PET-OMat-S (machine-learned potential) gives monoclinic AlAs2In3P2 in Cm, No. 8 (-2% equibiaxial strain in (001)) a volume of 26 Å³ per atom.
PBE predicts that monoclinic NbO8W3 in P2/m, No. 10 (lattice fixed to that of Ti3NbO8) has a mean distance to the nearest neighbour of 1.945 Å and a mean distance from the W site to its 6 nearest neighbours of 1.996 Å.
r²SCANh predicts that Sc4InN5 in C2/m has a calculated band gap of 1.7 eV.
PBE gives murashkoite (iron monophosphide) ((010) plane strained biaxially by -3%, remaining dimensions unchanged) a largest spin moment on one atom of 0.561 μB and a mean in-plane stress, positive in tension of -18.61 GPa. In experiments on unstrained FeP (Pnma), the ordered moment is 0.4 μB (for Fe, roughly, by neutron diffraction).
HSE06@PBE gives rhombohedral PtS8Sn3 in R-3m, No. 166 a calculated smallest direct gap of 1.821 eV.
LDA gives CdCl2-type cobalt chloride (+1.6% uniaxial strain parallel to [11-20]) a largest spin moment on one atom of 2.477 μB. In experiments on unstrained CoCl2 (rhombohedral, R-3m), the ordered moment is 3.1 μB (for Co, neutron diffraction).
PBEsol gives AuNiSn2 in P-3m1 a volume of 19 Å³ per atom.
PBEsol gives hexagonal Fe6NbSi6 in P6/mmm, No. 191 a density of states within about 0.4 eV of the Fermi level of 0.866 states/eV per atom, a spin polarisation near the Fermi level of -45.77 % and a largest spin moment on one atom of 1.178 μB.
PET-OMat-S (machine-learned potential) gives tellurium-I (remark: doubtful: it includes the strain energy of another functional's geometry) an energy relative to the Pm-3m structure of -34.16 meV/atom.
HSE06@PBE gives tetragonal barium calcium tungstate (Ba2CaWO6) in I4/m, No. 87 (-4.5% equibiaxial strain in (110)) a calculated band gap of 4.7 eV. Measurements on unstrained Ba2CaWO6 (I4/m) find a band gap of 3.6 eV (powder, diffuse reflectance).
PBEsol predicts that cubic Ga7Pt3 in Im-3m, No. 229 has an energy of formation of -0.5 eV per atom.
PBEsol gives monoclinic CoNiRu2 in P2/m, No. 10 a volume of 12 Å³ per atom.
PBE predicts that cubic InLi3 in Fm-3m, No. 225 (-1.5% uniaxial strain parallel to [110]) has a density of 3.087 g/cm³, a mean distance to the nearest neighbour of 2.862 Å, a shortest distance from In to its first shell of neighbours of 2.866 Å, a longest distance from In to its first shell of neighbours of 2.880 Å and a mean transverse strain of 0.480 %.
PET-OMAD-S (machine-learned potential) gives TiWN2 in P-6m2 an energy of formation of -1.1 eV per atom.
PBE gives InAlPAs in Pmm2 (at 1 GPa) a longest distance from In to its first shell of neighbours of 2.622 Å and a change in volume of -1.506 %.
PBEsol predicts that tetragonal HfSe8Sn3 in I-42m, No. 121 has an energy of formation of -0.4 eV per atom.
PBE+U predicts that rhombohedral InNiO6Sr3 in R-3c, No. 167 has a net moment of 0.1 μB per atom.
MACE-MPA-0 (machine-learned potential) predicts that orthorhombic MgPb in Pmma, No. 51 (-1.5% equibiaxial strain in (001)) has a lowest optical phonon at the zone centre (negative if imaginary) of 10.96 cm⁻¹.
PBE gives tetragonal Fe3MnNi4 in I4/mmm, No. 139 (+1.5% axial strain along [001] at fixed cross-section) a net moment of 1.7 μB per atom.
PBEsol predicts that Al7N2P3As2 in Imm2 (+2% uniaxial strain along [001]) has a longest distance from N to its first shell of neighbours of 2.036 Å and a mean transverse strain of -0.637 %.
LDA predicts that trigonal C6Nb3Si2Zr in P3m1, No. 156 has a density of states within about 0.4 eV of the Fermi level of 0.300 states/eV per atom.
PBEsol predicts that tetragonal GeSi3 in P-4m2, No. 115 ((100) plane strained biaxially by +3%, remaining dimensions unchanged) (remark: without LO-TO splitting) has a top optical phonon of 461 cm⁻¹. As measured, Si0.75Ge0.25 (diamond-type random alloy, Fd-3m) has a highest zone-centre phonon of 502 cm⁻¹ (film, 300 K, Raman scattering).
LDA predicts that monoclinic GeHf5N8 in Pm, No. 6 has a density of 8.614 g/cm³, a mean distance to the nearest neighbour of 1.984 Å, a lattice constant a of 7.938 Å, a lattice constant b of 3.457 Å, a lattice constant c of 8.447 Å and a β of the conventional cell of 116.4 °.
r²SCAN+rVV10 gives tetragonal GaInN2 in P-4m2, No. 115 (external pressure of 1.5 GPa) a lowest optical phonon at the zone centre (negative if imaginary) of 149.9 cm⁻¹.